{"formula": "HfTi3NbN5", "sg": "I4mm", "xc": "PET-OMat-S (machine-learned potential)", "bulk modulus B0 [GPa]": 270}
{"formula": "Hg6Si2O7", "sg": "C2/m, no. 12", "case": "biaxial ε∥ = +2%, (010) plane", "xc": "DFT (PBEsol)", "mean in-plane stress σ∥ (positive = tensile) [GPa]": 3.199}
{"formula": "SnScSbTe4", "case": "nanosheet", "xc": "DFT (PBE)", "remark": "doubtful", "electron affinity [eV]": 4.96}
{"formula": "ilmenite-type ZnSnO3", "sg": "R-3, no. 148", "case": "biaxial ε∥ = +0.5%, (0001) plane", "xc": "PET-OMat-S (machine-learned potential)", "remark": "without LO-TO splitting", "highest Γ-point phonon frequency [cm^-1]": 579}
{"formula": "SrCaPt3O8", "sg": "R3m, no. 160", "case": "uniaxial strain ε = -0.8% along [11-20]", "xc": "HSE06@PBE", "calculated minimum vertical band gap [eV]": 2.651}
{"formula": "YIn3", "sg": "Pm-3m", "case": "at 10 GPa", "xc": "DFT (PBE)", "lowest q = 0 optical phonon frequency ν_opt (minus sign if imaginary) [cm^-1]": 111.8}
{"formula": "HfNbO4", "sg": "Pc, no. 7", "xc": "DFT (PBE)", "DOS near EF (about ±0.4 eV) [states/eV per atom]": 0.419}
{"formula": "PtNi3Si4", "sg": "Pm, no. 6", "case": "biaxial ε∥ = +0.5%, (001) plane", "xc": "PET-MAD-S 1.6 (machine-learned potential)", "strain energy [meV atom⁻¹]": 0.534, "mean in-plane stress σ∥ (positive = tensile) [GPa]": 1.300}
{"formula": "Pb3Ge2Sn", "sg": "P3m1", "xc": "DFT (r2SCAN)", "remark": "doubtful: it includes the strain energy of another functional's geometry", "formation energy per atom [eV per atom]": 0.19}
{"formula": "HfSnSe4", "sg": "R-3m, no. 166", "xc": "DFT (PBE)", "DOS near EF (about ±0.2 eV) [states/eV per atom]": 0.386}
{"formula": "luzonite-type In0.75Ga0.25As", "sg": "P-43m, no. 215", "xc": "PET-MAD-S 1.6 (machine-learned potential)", "volume per atom [Å³/atom]": 27.0}
{"formula": "La2VFeO6", "sg": "P2_1/c, no. 14", "xc": "PBE+U", "largest local magnetic moment (spin contribution) [Bohr magnetons]": 4.260}
{"formula": "LuS", "sg": "P6_3/mmc, no. 194", "xc": "DFT (r2SCAN)", "formation energy per atom [eV per atom]": -2.03, "experimental value": "LuS (Fm-3m): formation enthalpy -416.6 kJ/mol (powder, 298 K, Knudsen effusion mass spectrometry with Gibbs-Duhem integration)"}
{"formula": "ordered SrZr0.5Ti0.5O3", "sg": "P4/mmm, no. 123", "xc": "SevenNet-0 (machine-learned potential)", "volume per atom [Å³/atom]": 13.6}
{"formula": "SnGe6Si", "sg": "Cm", "xc": "DFT (PBEsol)", "volume per atom [Å³/atom]": 23.9}
{"formula": "ZnTe", "xc": "DFT (LDA)", "bulk modulus B0 [GPa]": 55, "experimental value": "bulk modulus 50 GPa"}
{"formula": "ordered GeS1.75Se0.25", "sg": "P3m1, no. 156", "case": "under biaxial strain of +3% in the (0001) plane, other dimensions fixed", "xc": "PBE+D3(BJ)", "strain energy [meV atom⁻¹]": 18.29, "mean in-plane stress σ∥ (positive = tensile) [GPa]": 4.791}
{"formula": "ordered CsPbCl2.5Br0.5", "sg": "Cmmm, no. 65", "case": "strained +3% in shear between [010] and [100]", "xc": "PET-OMat-S (machine-learned potential)", "strain energy [meV atom⁻¹]": 0.352, "shearing stress [GPa]": 0.106}
{"formula": "ZrSnS4", "case": "nanosheet, in-plane uniaxial ε = +2%, ⊥ shortest lattice translation, other dimensions kept constant", "xc": "DFT (PBE)", "remark": "doubtful: the gap is so narrow that the bands may be inverted", "harmonic mean of the directional hole effective masses [m0]": 0.355}
{"formula": "ordered CdS0.25Se0.5Te0.25", "sg": "Pmm2, no. 25", "xc": "rev-vdW-DF2", "volume per atom [Å³/atom]": 23.8}
{"formula": "ZrWGe2Si2", "sg": "C2, no. 5", "case": "with the lattice vectors of TiWGe2Si2", "xc": "RPBE", "DOS near EF (about ±0.2 eV) [states/eV per atom]": 0.286}
{"formula": "Zn6SeS2Te3", "sg": "P31m, no. 157", "case": "biaxial ε∥ = -1.6%, (0001) plane", "xc": "HSE06@PBE", "calculated energy gap [eV]": 1.17}
{"formula": "Mo", "case": "pressure: 10 GPa", "xc": "MEAM (force field)", "volume per atom [Å³/atom]": 15.0, "experimental value": "Mo (Im-3m) at ambient pressure: volume 15.57 Å³/atom (diffraction)"}
{"formula": "NbTeF2", "sg": "P4/mmm", "case": "+3.6% biaxial strain in the (001) plane, other dimensions held", "xc": "DFT (PBEsol)", "average nearest-neighbour interatomic distance [angstrom]": 2.243, "shortest Nb–X distance (X in the first shell) [angstrom]": 2.095, "distance from niobium to the furthest atom in its first coordination sphere [angstrom]": 2.095}